Computed values

* orthorhombic KCu2PSe4 (space group I222): hybrid DFT (HSE06) volume 26.4 Å³ per atom
* orthorhombic HfWZr2Si4 (space group Pmm2): DFT (PBEsol) mean density of states in a window of roughly ±0.2 eV centred on E_F 0.511 states/eV per atom
* cubic ordered Sn0.5Si0.5O2 (space group F-43m): DFT (r2SCAN) (remark: without LO-TO splitting) highest phonon wavenumber at q = 0 (without LO–TO splitting) 1108 1/cm
* SnB2ZrO6 (space group R-3): MACE-MPA-0 (machine-learned potential) modulus of rigidity (Hill average) 36.78 GPa, Hill Young's modulus E_H 98.60 GPa, elastic constant C11 210.4 GPa, elastic constant C12 91.09 GPa, elastic constant C13 75.69 GPa, elastic constant C33 100.6 GPa
* monoclinic CuPbS3 (space group P2_1/m), constrained to the CuGeS3 lattice: r2SCAN+rVV10 (remark: doubtful: a control may not isolate what it is meant to, or may not be quite as described) average nearest-neighbor distance 2.313 Å, ⟨d⟩ from the Pb site to its 4 NNs 2.997 Å
* rhombohedral HgAsP (space group R3m): DFT-LDA volume 22.1 Å³ per atom
* orthorhombic cupric fluoride (space group Cmce): rVV10 (remark: not the ground state) maximum spin magnetic moment on a single atom 0.732 Bohr magnetons [expt.: CuF2 (P21/c): ordered moment = 0.75 μB (for Cu, at 1.9 K, by neutron diffraction, on a powder)]
* orthorhombic Zn2PtSn (space group Cmc2_1): DFT (r2SCAN) formation enthalpy -0.30 eV/atom
* rhombohedral InGa2Al3Sb6 (space group R3): DFT (PBEsol) formation enthalpy -0.09 eV/atom
* monoclinic La3POS2 (space group C2/m): DFT (r2SCAN) m_e* 1.17 mₑ
* Ba3Mg3CdAu4 (space group Cm): DFT-LDA calculated band gap E_g 0.00 eV
* hexagonal ZrMn6GaGe5 (space group P-6m2): DFT-LDA mean density of states in a window of roughly ±0.4 eV centred on E_F 0.583 states/eV per atom, spin polarization around the Fermi energy 21.38 %, maximum spin magnetic moment on a single atom 2.178 Bohr magnetons
* monoclinic IrPt5 (space group C2/m), at p = 12 GPa: hybrid DFT (HSE06) calculated band gap E_g 0.00 eV
* Ga2Al6N6AsP (space group Cm), +2% uniaxial strain along [100]: MACE-MPA-0 (machine-learned potential) strain energy 2.800 meV/atom, σ (uniaxial, tension positive) 3.447 GPa
* GaInAl2N4 (space group C2/m), on the lattice of ScInAl2N4: DD-r2SCANH calculated band gap E_g 3.29 eV
* beta-elemental tin: DFT (PBEsol) volume 26.7 Å³ per atom [expt.: volume = 27.05 Å³/atom (diffraction)]